Computed values

We ran ωB97X-D3(BJ) on the transition structure for formation of Pt(CH3)Cl(CO)2 and Al(CH3)Cl2 via gas-phase ligand exchange of Pt(CH3)2(CO)2 with AlCl3 (singlet path) and found that its bond-breaking Pt···C distance is 2.55 angstrom, its bond order (Mayer) of the Pt–C bond undergoing cleavage is 0.22, its bond-breaking Al···Cl distance is 2.22 angstrom, its bond order (Mayer) of the Al–Cl bond undergoing cleavage is 0.75, its Pt···Cl separation in the nascent bond is 2.51 angstrom and its Mayer bond index for the forming Pt-Cl bond is 0.37.

We ran PBE0-D3(BJ) on gaseous RhHF2 and found that its Rh-L bond length (L bound through H) is 1.531 angstrom, its Rh-L bond length (L bound through F) is 1.837 angstrom, its partial charge on the central Rh from IAO population analysis is 1.05 e and its Bader charge of the central Rh atom is 1.13 e.

We ran CCSD(T)//ωB97X-D3(BJ) on the gas-phase dissociation MoCp → Mo + Cp (remark: not checked against measurements) and found that its bond dissociation energy at 0 K is 2.36 eV.

When the reaction O(surface) + 2 HF(g) → 2 F(surface) + H2O(g) on surface obtained from bare a-InGaZnO4 by exchanging 1.7 O per nm² for 2 F apiece (1.16 nm² cell) is calculated with rev-vdW-DF2//r2SCAN+rVV10 (remark: not checked against measurements; one patch of a glass that a learned potential made), the average ΔE of reaction over the coverage range from zero to the present coverage is -1.76 eV and the incremental reaction energy, averaged from 0.9 per nm² up to this coverage is -1.77 eV.

We ran optB88-vdW//r2SCAN+rVV10 on the reaction [C6H5N]H* + SiH3(NiPr2) → [C6H5N]SiH3* + HNiPr2 (SiH3(NiPr2) = (diisopropylamino)silane) at a full inhibitor layer of aniline (bound by aniline → C6H6N* + ½ H2; 2.6 per nm²) on clean Mo(110) (1.54 nm² cell) (remark: not checked against measurements) and found that its adsorbed-product state energy with respect to the isolated reactants is -0.63 eV and its E(separated products) − E(separated reactants) is 0.11 eV.

We ran ωB97M-V//r2SCAN+rVV10 on the reaction O-H* + Mo(NtBu)2(NMe2)2 → O-Mo(NtBu)2(NMe2)* + HNMe2 (Mo(NtBu)2(NMe2)2 = bis(tert-butylimido)bis(dimethylamido)molybdenum) at a full inhibitor layer of (dimethylamino)trimethylsilane (bound by SiMe3(NMe2) + H* → SiC3H9* + C2H7N; 2.7 per nm²), less one molecule per cell, on amorphous Al2O3 film surface with an areal OH density of 7.2/nm² (1.11 nm² cell) (remark: not checked against measurements; from a constrained structure, not a true saddle; one patch of a glass that a learned potential made; the slab has a lower form; the true top may be higher) and found that its E_TS relative to the separated reactants is -0.51 eV and its ΔE_TS = E_TS(with inhibitor) − E_TS(without inhibitor), best site on each surface is 0.74 eV.

When B2 IrAl (space group Pm-3m) is calculated with r2SCAN+rVV10//rev-vdW-DF2, the ΔH_f is -1.02 eV/atom. In experiments on IrAl (Pm-3m), the formation enthalpy is -0.961 eV per atom (give or take 0.018, by direct synthesis calorimetry).

We ran optB88-vdW//r2SCAN+rVV10 on the reaction Hf(NMe2)4 → Hf(NMe2)3* + NMe2* (Hf(NMe2)4 = tetrakis(dimethylamido)hafnium) on bare C54-phase TiSi2(001) (1.57 nm² cell) (remark: r2SCAN+rVV10 missed its lab check on barriers; the slab has a lower form) and found that its activation barrier from the adsorbed state is 0.63 eV and its E_TS relative to the separated reactants is -2.70 eV.